Simulation summary

crystal	symmetry	system	experimental value	functional	remark	result
MnAl2Ge	Cmcm	-	-	DFT (r2SCAN)	-	bulk modulus 100 GPa
VMoC	P21/c	-	-	DFT (r2SCAN)	-	shear modulus 145 GPa; Young's modulus 373 GPa
CaLuAlO4	Pnma	-	-	r2SCAN+U ΔSCF, scaled to measurement	-	estimated energy of Ce³⁺'s lowest 4f-5d absorption 3.27 eV
Al<sub>2</sub>Cu<sub>2</sub>NbTa	No. 38	-	-	DFT (r2SCAN)	-	density 8.72 g/cm³; energy above competing phases 37 meV/atom; cohesive energy 5.21 eV/atom; states at Fermi level 0.45 per eV per atom
WLaCaLiO<sub>6</sub>	No. 4	-	-	DFT (r2SCAN)	-	bulk modulus 110 GPa
ZnGa2SnN4	Pmn21	-	-	r2SCAN+rVV10	-	volume 12.3 Å³/atom
Ca5Si2N6	C2/m	-	-	an estimate of Ce³⁺'s light (r2SCAN+U ΔSCF and a learned potential's force constants)	in a strongly distorted host	estimated Stokes shift of Ce³⁺ 0.26 eV; estimated width of each of Ce³⁺'s two emission bands at 300 K 215 meV
NbLi<sub>2</sub>O<sub>3</sub>	No. 71	-	-	DFT (r2SCAN)	-	volume 9.1 Å³/atom
Zr3TaC4	C2/m	-	-	DFT (r2SCAN)	-	shear modulus 196 GPa; Young's modulus 469 GPa
VNa<sub>3</sub>O<sub>4</sub>	No. 62	-	VNa3O4 (cubic): density = 2.722 g/cm³	DFT (r2SCAN)	-	density 2.58 g/cm³; energy above competing phases -79 meV/atom; cohesive energy 4.75 eV/atom
Fe2VO4(AsO4)	Amm2	-	-	r2SCAN+U	-	magnetic moment 0.00 μB/atom
Zn3V2O8	P21/c	(110) surface	-	DFT (r2SCAN)	-	ionization potential 7.65 eV
BiSb3Te6	R-3m	-	BiSb3Te6 (alloy, R-3m): band gap = 0.17 eV (FTIR absorption edge)	hybrid DFT (HSE06)	-	computed least direct gap 0.52 eV
Al<sub>2</sub>AuPtPdHf<sub>3</sub>Sb	No. 156	neutral Pt vacancy defect	-	DFT (r2SCAN)	-	change of the net moment by a vacancy 0.00 μB
Sm<sub>5</sub>Sr<sub>16</sub>K<sub>3</sub>SbAsS<sub>22</sub>	No. 8	-	-	r2SCAN+rVV10	-	formation energy -2.31 eV/atom
In<sub>2</sub>TlKSe<sub>4</sub>	No. 124	(110) slab	-	r2SCAN+rVV10	-	surface energy 0.31 J/m2
TlIr<sub>4</sub>W	No. 139	-	-	DFT (r2SCAN)	-	density 18.27 g/cm³; cohesive energy 6.49 eV/atom; states at Fermi level 0.497 per eV per atom
Pd<sub>5</sub>Ni	No. 129	(106) slab	-	DFT (r2SCAN)	-	surface energy 1.59 J/m2
calcite-type ScBO<sub>3</sub>	No. 167	-	-	HSEsol	-	computed band gap 6.33 eV
CdHgCaF<sub>6</sub>	No. 174	(11-20) slab	-	r2SCAN+rVV10	-	surface energy 0.81 J/m2
CdPrPSe	No. 156	-	-	DD-r2SCANH	4f levels left out	computed band gap 1.88 eV
Ti<sub>5</sub>CN<sub>3</sub>	No. 1	-	-	DFT (r2SCAN)	-	density 5.08 g/cm³; energy above competing phases 15 meV/atom; cohesive energy 6.66 eV/atom; states at Fermi level 0.41 per eV per atom
Ga<sub>4</sub>InAgSe<sub>8</sub>	No. 1	-	-	r2SCAN+rVV10	-	density 5.30 g/cm³; cohesive energy 3.46 eV/atom
Si<sub>37</sub>C<sub>35</sub>	No. 156	-	-	DFT (r2SCAN)	-	volume 10.6 Å³/atom